{"formula": "Na2Zn7Sn2As8 (sodium zinc tin arsenide)", "sg": "Pmmn", "xc": "HSE06", "calculated least direct gap [eV]": 0.45}
{"formula": "PdSe", "sg": "P63/mmc", "xc": "r2SCAN", "density [g/cm³]": 8.37, "energy above competing phases [meV/atom]": 90, "cohesive energy [eV/atom]": 3.61, "states at Fermi level [per eV per atom]": 0.46, "experiment": "PdSe (P42/m): density 7.8 g/cm³"}
{"formula": "chalcopyrite BeN2Si", "sg": "I-42d", "xc": "evGW0", "calculated band gap [eV]": 5.89}
{"formula": "laitakarite (Bi4Se3)", "sg": "R-3m", "xc": "r2SCAN+rVV10", "net moment [μB/atom]": 0.00}
{"formula": "AsCs8Mo3O16", "sg": "P-1", "xc": "r2SCAN+U", "bulk modulus [GPa]": 22}
{"formula": "K2Ba9Sn3O4 (potassium barium tin oxide)", "sg": "Cmmm", "case": "(010) slab", "xc": "r2SCAN", "remark": "on (010), N next to Ba, H to Ba, K and O", "barrier to splitting adsorbed NH3 in r2SCAN [eV]": 0.10, "transition-state energy for splitting NH3 in r2SCAN [eV]": -0.57}
{"formula": "LiVO3 (lithium vanadium oxide)", "sg": "Pnma", "xc": "r2SCAN", "calculated least direct gap [eV]": 2.74, "experiment": "LiVO3 (C2/c): band gap 3.1 eV (powder, 295 K, diffuse reflectance)"}
{"formula": "Ti-Ag-Ga compound Ti7AgGa2", "sg": "P4/mmm", "case": "(115) slab", "xc": "PBEsol", "work function [eV]": 4.33}
{"formula": "CaAlGeN3", "sg": "Cc", "xc": "r2SCAN", "density [g/cm³]": 4.01, "energy above competing phases [meV/atom]": -11, "cohesive energy [eV/atom]": 5.08}
{"formula": "V-Fe-Ru-Al compound VFeRuAl", "sg": "P4/nmm", "case": "(111) slab, no spin", "xc": "r2SCAN", "work function [eV]": 4.28}
{"formula": "Ca7La4Ge6 (calcium lanthanum germanide)", "sg": "C2/m", "xc": "r2SCAN", "energy of formation [eV/atom]": -0.71}
{"formula": "ZrCu2As2 (zirconium copper arsenide)", "sg": "Pnma", "case": "(011) slab", "xc": "RPBE", "adsorption energy of H by RPBE [eV]": 0.57, "adsorption energy of CO by RPBE [eV]": -0.73, "adsorption energy of H less that of CO by RPBE [eV]": 1.30}
{"formula": "Sr3Bi4O13 (strontium bismuth oxide)", "sg": "R3m", "xc": "vdW-DF-cx", "density [g/cm³]": 6.53, "energy above competing phases [meV/atom]": 135, "states at Fermi level [per eV per atom]": 0.25}
{"formula": "PdSn2", "sg": "Fm-3m", "case": "interstitial H", "xc": "r2SCAN", "binding energy of one added H atom [eV]": -1.03, "volume that one added H atom takes up [Å³]": 7.3, "change of the cell's net moment with one H atom added [μB]": 0.00}
{"formula": "C14K2Ni3Te4", "sg": "P6/m", "xc": "r2SCAN", "volume [Å³/atom]": 17.5}
{"formula": "PbVO4 (lead vanadium oxide)", "sg": "C2/c", "xc": "r2SCAN+U", "volume [Å³/atom]": 15.7}
{"formula": "Mg-V-Ru-Ir compound MgVRuIr", "sg": "F-43m", "case": "(111) slab", "xc": "r2SCAN", "surface energy [J/m2]": 2.83}
{"formula": "Ca2GeS4Sr", "sg": "Pm", "xc": "r2SCAN", "energy of formation [eV/atom]": -1.90}
{"formula": "GeMn2Te", "sg": "Ima2", "xc": "r2SCAN", "largest atomic moment [μB]": 4.16, "magnetisation [T]": 0.00, "size of the spin polarisation at Fermi level [%]": 0.00}
{"formula": "Sc4Pd3Si (scandium palladium silicide)", "sg": "Im-3m", "xc": "r2SCAN", "energy of formation [eV/atom]": -0.85}
{"formula": "RbAlTiO4 (rubidium aluminum titanium oxide)", "sg": "Pna21", "xc": "r2SCAN", "electron self-trapping energy [eV]": 1.19, "depth of the self-trapped electron's level [eV]": 2.56, "depth of the level of an electron self-trapped on Ti [eV]": 2.56}
{"formula": "GeSb2Se4", "sg": "R3m", "xc": "HSE06", "calculated band gap [eV]": 0.32}
{"formula": "Ni-Cu-Sn compound NiCu2Sn3", "sg": "P63/mcm", "xc": "r2SCAN", "energy of formation [eV/atom]": -0.07}
{"formula": "Zr-Ir-Zn compound ZrIr2Zn", "sg": "Fm-3m", "case": "(110) slab", "xc": "r2SCAN", "work function [eV]": 4.46}